DFT results

Task: estimate the DFT (r2SCAN) result for VIr3 in Pm-3m.
Answer: average volume per atom 13.9 Å³/atom
Experimentally, it has a volume of 13.85 Å³/atom (diffraction).

Task: estimate the hybrid DFT (HSE06) result for SrTaNO2 in P4mm, #99.
Answer: average volume per atom 13.5 Å³/atom

Q: What does MACE-MPA-0 (machine-learned potential) give for Sr2NbO4 in I4/mmm, #139 (under 10 GPa)?
A: The average volume per atom is 14.0 Å³/atom.

Q: What does DFT (r2SCAN) give for AgCuGa2Se4 in I-4 (at 6 GPa)?
A: The average volume per atom is 21.6 Å³/atom.

Q: What does SevenNet-0 (machine-learned potential) give for Ba4PdP in P2/m, #10?
A: The average volume per atom is 52.6 Å³/atom.

Task: estimate the PET-OMat-S (machine-learned potential) result for InTi2C in R3m, #160.
Answer: average volume per atom 15.2 Å³/atom

Q: What does GAM give for SrPtAs in P6_3/mmc, #194?
A: The average volume per atom is 25.0 Å³/atom.

Q: What does DFT (PBEsol) give for RbPI6 in C2/m, #12?
A: The average volume per atom is 42.6 Å³/atom.

Task: estimate the GFN1-xTB (tight binding) result for Si4GeSn3 in Pmm2.
Answer: average volume per atom 25.7 Å³/atom

Task: estimate the hybrid DFT (HSE06) result for LaYMn2Os2P4 in C222, #21.
Answer: average volume per atom 15.7 Å³/atom

Task: estimate the HSE12 result for Mo3Ir in Pm-3n, #223 (uniaxial strain ∥ [111]: +1%).
Answer: average volume per atom 15.1 Å³/atom

Q: What does DFT (PBEsol) give for BaSr2CaSe4 in Cmmm, #65?
A: The average volume per atom is 29.9 Å³/atom.